Computed values

La5LiS8 (I-4, #82) | r²SCAN+SOC | atomic volume: 23.7 Å³ per atom
SrHfP2 (R-3m, #166) | PET-MAD-S 1.6 (machine-learned potential) | atomic volume: 22.7 Å³ per atom
tungstenite (tungsten(IV) sulfide) (P6_3/mmc, #194) | DFT (LDA) | atomic volume: 17.1 Å³ per atom [measured: volume 17.68 Å³/atom (diffraction)]
ZnO (zinc monoxide) (P6_3mc, #186), (11-20) plane strained biaxially by -1% | DFT-HSE06 | atomic volume: 11.8 Å³ per atom
BaMg2As2O8 (R-3, #148), at a pressure of 1.5 GPa | r²SCAN+D4 | atomic volume: 12.5 Å³ per atom
hexagonal close-packed elemental rhodium | DFT-r2SCAN | atomic volume: 13.8 Å³ per atom [measured: Rh (Fm-3m): volume 13.75 Å³/atom (diffraction)]
TaPd2Al (P4/mmm, #123) | DFT-HSE06 | atomic volume: 15.0 Å³ per atom
Ba2SrSO6 (Fm-3m, #225), at a pressure of 4.5 GPa | DFT-PBEsol | atomic volume: 13.0 Å³ per atom
NaCu4P3 (R-3m, #166) | r²SCAN+D3(BJ)-ATM | atomic volume: 15.6 Å³ per atom
ordered In0.25Al0.75Sb (Cm, #8) | HISS | atomic volume: 30.3 Å³ per atom
ordered In0.5Ga0.5S (P2_1/m, #11), (010) plane strained biaxially by +2.4% | DFT-PBEsol | atomic volume: 27.9 Å³ per atom
MgCu2In2S5 (Cm, #8), (010) plane strained biaxially by +1.5% | DFT-HSE06 | atomic volume: 22.2 Å³ per atom
YPtP (P-6m2, #187) | r²SCAN+SOC | atomic volume: 19.0 Å³ per atom
Sr2CuGa3 (Pmm2, #25) | PET-OMAD-S (machine-learned potential) | atomic volume: 24.3 Å³ per atom
Zr2N (I4_1/amd, #141) | mBEEF | atomic volume: 16.2 Å³ per atom
ordered Mg0.25Zn0.75O (P-43m, #215), under uniaxial strain of -4.5% in the [001] direction | DFT-PBEsol | atomic volume: 11.7 Å³ per atom
In3BiSb4O12 (P1, #1) | DFT-PBEsol | atomic volume: 18.0 Å³ per atom
Sb2S5 (antimonic sulfide) (Fdd2, #43) | DFT-PBEsol | atomic volume: 36.1 Å³ per atom
InSb (indium monoantimonide) | HISS | atomic volume: 34.4 Å³ per atom [measured: volume 33.85 Å³/atom (diffraction)]
Sc4ZrRh (P4/mmm) | DFT-r2SCAN | atomic volume: 22.1 Å³ per atom
Sc5Ni3 (P4/mmm, #123) | DFT-PBEsol | atomic volume: 17.7 Å³ per atom
TiRhCuGa (F-43m, #216), (111) plane strained biaxially by -2.4% | PET-OMat-S (machine-learned potential) | atomic volume: 13.8 Å³ per atom
MnFeCoNi (I-4m2) | PET-OMat-S (machine-learned potential) | atomic volume: 11.1 Å³ per atom
TaNbSi2C4 (P3m1, #156), (10-10) plane strained biaxially by -4.5% | DFT (LDA) | atomic volume: 11.3 Å³ per atom
MoTiSiGe3 (C2, #5) | PET-OMAD-S (machine-learned potential) | atomic volume: 14.7 Å³ per atom
Hf3SnO8 (P-43m) | TM | atomic volume: 11.0 Å³ per atom
ScInAl2N4 (C2/m, #12), (100) plane strained biaxially by -0.8% | DFT-r2SCAN | atomic volume: 10.0 Å³ per atom
Pt3Zn (I4/mmm, #139) | HISS+SOC | atomic volume: 14.7 Å³ per atom [measured: Pt3Zn (Pm-3m): volume 14.75 Å³/atom (diffraction)]
WPt5 (P-62m, #189) | DFT-r2SCAN | atomic volume: 15.3 Å³ per atom
AgInSnTe4 (I-4, #82) | PET-OMat-S (machine-learned potential) | atomic volume: 36.1 Å³ per atom
Na2HfSeO6 (R-3, #148) | DFT-HSE06 | atomic volume: 10.9 Å³ per atom
BaZrN2 (I-42d, #122) | PET-OMat-S (machine-learned potential) | atomic volume: 20.1 Å³ per atom